DFT results

formula, space group, case, measured, method, remark, result
tetragonal Ag1 Ba4 Ge4 Zn3, "I-42m, No. 121", -, -, DFT (PBEsol), -, heat of formation -0.48 eV atom⁻¹
rhombohedral Ge1 In1 Sb1 Te4, "R3m, No. 160", -2% biaxial strain in the (0001) plane, -, rVV10, -, atomic volume 31.2 Å³/atom
ScAg2GaS4, I-4, -, -, DFT (PBEsol), -, second-order elastic constant C13 63.56 GPa; second-order elastic constant C33 86.98 GPa; second-order elastic constant C44 15.63 GPa; Poisson's ratio from the Hill-averaged bulk and shear moduli 0.409; longitudinal sound speed in the polycrystalline material 4.484 km/s; shear sound speed (polycrystalline) 1.757 km/s
rhombohedral C4 Ru3 W1, "R3m, No. 160", -, -, SevenNet-l3i5 (machine-learned potential), -, lowest zone-centre optic mode frequency (negative when imaginary) -55.51 cm⁻¹
MoP, P-6m2, +2% biaxial strain in the (11-20) plane, unstrained MoP (P-6m2): volume 14.35 Å³/atom (diffraction), DFT (PBEsol), -, atomic volume 14.5 Å³/atom
α-tantalum hemicarbide, -, -, "volume 13.77 Å³/atom (293 K, diffraction)", DFT-LDA, -, atomic volume 13.4 Å³/atom
rhombohedral F6 In2 Rb1 Y1, "R3, No. 146", at 1.5 GPa, -, HSE06 hybrid DFT, -, calculated direct band gap 4.257 eV
hexagonal Ge2 Pd1 Pt1 Zr2, "P-6m2, No. 187", -, -, DFT-LDA, -, density of states within about 0.2 eV of the Fermi energy 0.660 states/eV per atom
scheelite yttrium niobate, -, -, YNbO4 (C2/c): volume 12.36 Å³/atom (diffraction), MACE-MPA-0 (machine-learned potential), -, atomic volume 13.0 Å³/atom
A15 Mo3Pt, Pm-3n, -, -, DFT (PBEsol), -, density of states within about 0.4 eV of the Fermi energy 0.957 states/eV per atom; Voigt–Reuss–Hill shear modulus 96.11 GPa; Young's modulus (Voigt–Reuss–Hill average) 259.8 GPa; second-order elastic constant C11 533.7 GPa; second-order elastic constant C12 171.4 GPa; second-order elastic constant C44 61.08 GPa
monoclinic As3 Ga3 In1 Sb1, "Pm, No. 6", -, -, PET-OMat-S (machine-learned potential), without LO-TO splitting, highest phonon wavenumber at q = 0 (without LO–TO splitting) 230 cm⁻¹
trigonal F6 Na1 Rh1 Sr1, "P312, No. 149", -, -, DFT (PBEsol), -, atomic volume 15.0 Å³/atom
Sr2PdCu, R3m, -2% biaxial strain in the (11-20) plane, -, r2SCAN meta-GGA, -, strain along the (11-20) plane normal 1.271 %
wurtz-kesterite copper zinc silicon sulfide, -, +1% uniaxial strain along [100], "unstrained Cu2ZnSiS4 (Pmn21): volume 18.26 Å³/atom (296 K, diffraction)", r2SCAN meta-GGA, -, atomic volume 18.0 Å³/atom
trigonal Al3 Fe2, "P-3m1, No. 164", -, -, DFT (PBEsol), -, density of states within about 0.4 eV of the Fermi energy 0.757 states/eV per atom; maximum site-projected spin moment 1.678 μ_B
monoclinic Bi1 Pb2 Sb1 Se5, "Cm, No. 8", -, -, DFT-LDA, -, reciprocal of the direction-averaged inverse hole effective mass 0.226 m_0
monoclinic Al1 B3 P3 Sb1, "Cm, No. 8", -, -, HLE16, doubtful, mean high-frequency relative permittivity 9.024; directionally averaged long-wavelength refractive index 3.004
orthorhombic Br4 K1 Pd1 Rb1, "Pmmm, No. 47", -, -, PBEsol+DMFT, -, maximum PM-phase persistent d-shell moment 0.000 μ_B; highest instantaneous on-site magnetic moment of the d electrons 0.799 μ_B
orthorhombic Ag1 Sn2 Te3, "Immm, No. 71", "+3% uniaxial strain along [010], other dimensions held", -, r2SCAN meta-GGA, -, mean NN distance 3.063 Å; shortest Ag–neighbor distance in the first coordination shell 3.018 Å; largest Ag–ligand distance in the first coordination shell 3.171 Å
tetragonal Al3 Ba1 Ga4, "P4/mmm, No. 123", -, -, DFT (PBEsol), -, bulk modulus 58 GPa
tetragonal Li1 O1 S1 Y1, "P4/nmm, No. 129", -, -, mTASK, -, reciprocal of the direction-averaged inverse hole effective mass 0.767 m_0
ZnSbO2I, P21/m, -, -, DFT (PBEsol), -, ΘD (elastic) 223.0 K
Sr3Zn2P4, C2/m, -, -, DFT (PBEsol), -, heat of formation -0.89 eV atom⁻¹
CsKRb2Mg4P4, I4mm, -, -, r2SCAN meta-GGA, without LO-TO splitting, highest phonon wavenumber at q = 0 (without LO–TO splitting) 340 cm⁻¹